InGaSSe in R3m, (0001) plane strained biaxially by -1.6%; r2SCAN+rVV10; computed band gap: 1.51 eV
CaCd2P2 in P-3m1, (0001) plane strained biaxially by -2%; GLLB-SC; mean electron mass: 0.17 electron masses
PtCoNi2Ge2Si2 in Pm; r²SCAN; computed band gap: 0.00 eV
NiAs-type ScTe; PBE; volume: 25.7 Å³ per atom
WO3 in Cmcm; PBE+D3(BJ); volume: 16.3 Å³ per atom [experimental value: WO3 (P21/c): volume 13.22 Å³/atom (diffraction)]
gamma-Li3PO4; LDA (remark: doubtful); hole mass (harmonic mean over directions): 3.917 m_e
antifluorite Mg2Sn in Fm-3m, on the lattice of Mg2Pb; WC; longitudinal speed of sound in a polycrystal: 4.569 km/s; transverse speed of sound in a polycrystal: 2.753 km/s; elastic Debye temperature: 304.0 K [experimental value: unstrained Mg2Sn (Fm-3m): Debye temperature 240 K (300 K)]
Mg2PbAsBr3 in P4/mmm; PET-OMat-S (machine-learned potential); lowest optical phonon at the zone centre (negative if imaginary): -60.74 cm⁻¹